First-principles data

La<sub>4</sub>GeSi<sub>3</sub> [Pmm2], +0.75% biaxial strain in the (001) plane | HSE06 hybrid DFT | DOS within ~0.2 eV of E<sub>F</sub>: 0.664 states/eV per atom | energy relative to the unstrained structure: 1.421 meV per atom | avg. in-plane stress (+ = tension): 1.206 GPa
dimagnesium iron hexahydride (Mg<sub>2</sub>FeH<sub>6</sub>) [Fm-3m] | DFT-LDA | mean atomic volume: 6.9 Å³ per atom; vs observed: volume = 7.38 Å³/atom (diffraction)
n-butane (C<sub>4</sub>H<sub>10</sub>), at 3 GPa | rVV10 | mean atomic volume: 6.3 Å³ per atom
CrRh<sub>12</sub>Zn<sub>3</sub> [P4/mmm], on the lattice of CrPt12Zn3 | r2SCAN meta-GGA | DOS within ~0.4 eV of E<sub>F</sub>: 1.114 states/eV per atom | spin polarization P close to the Fermi level: 10.16 % | maximum site-projected spin moment: 2.781 μ_B
Sc3FeS6 [R-3], spins alternating (0001) planes | DFT (PBEsol) | mean atomic volume: 19.0 Å³ per atom
COTe [R3m], +2% uniaxial strain along [11-20] | optB88-vdW | mean atomic volume: 27.2 Å³ per atom
Al<sub>6</sub>N<sub>2</sub>P<sub>3</sub>As [Cm] | PET-OMat-S (machine-learned potential) | elastic-constant Debye temperature T<sub>D</sub>: 560.8 K
RbNa2MnO4 [I-4], on the lattice of RbNa2ReO4 | rMS-RPBEl | magnetic moment: 0.25 μB per atom
RbPdF<sub>6</sub> [R-3m] | r2SCAN meta-GGA | cell length a: 7.621 Å | length of lattice vector c: 7.452 Å | density ρ: 4.065 g/cm^3 | avg. NN distance r<sub>NN</sub>: 2.009 Å
TlNiInF6 [P312] | HSE06 hybrid DFT | magnetic moment: 0.22 μB per atom
La<sub>2</sub>LuNiAl<sub>3</sub>Ge<sub>2</sub> [Amm2], +3% uniaxial strain along [010] | DFT (PBEsol) | mean atomic volume: 20.5 Å³ per atom
CdScSbS [R3m] | DFT (PBEsol) (remark: doubtful: the gap is so narrow that the bands may be inverted) | hole conductivity effective mass (directional harmonic mean): 1.133 m_e